DFT results

CaNiSi₂ (Cmcm, No. 63) | DFT-r2SCAN | bulk modulus B_0 102 GPa
ZnAs₂Te (R3m, No. 160) | rev-vdW-DF2 | CBM effective mass 0.20 m₀
VTe (Cmcm, No. 63), -2% biaxial strain in the (001) plane | PBEsol+SOC | largest on-site spin moment 2.035 μ_B | largest single-atom μ_orb (magnitude) 0.006 μ_B
Nb₃Ru₄In (R-3m, No. 166), +1.5% biaxial strain in the (0001) plane | DFT (LDA) | near-Fermi-level density of states (DOS, window half-width ≈ 0.2 eV) 1.123 states/eV per atom
Sb₂RuFeO₆ (P4/mmm, No. 123) | DFT-r2SCAN | density ρ 6.901 g/cm^3 | mean distance to the closest neighbouring atom 2.107 Å | length of lattice vector a 5.551 Å | unit-cell parameter c 3.876 Å | average distance from the Sb site to its 12 nearest neighbors 2.764 Å
MgSc5Ni3Au3 (Imm2) | DFT-PBEsol | V/N 17.0 Å3/atom
YAlO₂S (P4mm, No. 99) | DFT-PBEsol | C33 177.3 GPa | C44 47.82 GPa | optical transition energy (median) 7.591 eV | Poisson's ratio (Voigt–Reuss–Hill average) 0.269 | longitudinal sound speed in the polycrystalline material 7.229 km/s | polycrystalline shear wave velocity 4.065 km/s
GdAlH₆ (R-3m, No. 166) | PET-OMat-S (machine-learned potential) | ΔE_f -0.32 eV/atom
TiNi₆Si (P4/mmm, No. 123) | PET-OMat-S (machine-learned potential) | ΔE_f -0.47 eV/atom
Ta₂Mo₄C₃ (C2/m, No. 12), -2.4% biaxial strain in the (001) plane | DFT-PBEsol | V/N 12.3 Å3/atom
Al₂TaC₂ (Immm, No. 71), at 1.5 GPa | DFT-PBEsol | near-Fermi-level density of states (DOS, window half-width ≈ 0.2 eV) 0.392 states/eV per atom
CoIn (Pm-3m) | r2SCAN-L | V/N 15.1 Å3/atom
L12-ordered CoPt₃ | AM05 | C12 216.4 GPa | C44 135.8 GPa | largest on-site spin moment 1.857 μ_B | Poisson's ratio (Voigt–Reuss–Hill average) 0.321 | longitudinal sound speed in the polycrystalline material 4.643 km/s | polycrystalline shear wave velocity 2.382 km/s; vs measured: C44 = 102 GPa (L12 ordered (Cu3Au type), single crystal, 300 K, inelastic neutron scattering), ordered moment = 1.64 μB (for Co, polarized neutron diffraction)
ordered HfNBr₀.₅I₀.₅ (Pmm2, No. 25) | HSE06+D3(BJ) | calculated bandgap energy 2.73 eV
Ag₅Cu₃ (Amm2, No. 38) | PET-OMAD-S (machine-learned potential) | lowest zone-center optical phonon frequency (negative if imaginary) 69.27 cm⁻¹
ordered W₀.₇₅Mo₀.₂₅O₃ (Pmmm, No. 47), -1.6% biaxial strain in the (010) plane | DFT-r2SCAN (remark: doubtful) | reciprocal of the direction-averaged inverse hole effective mass 1.647 m₀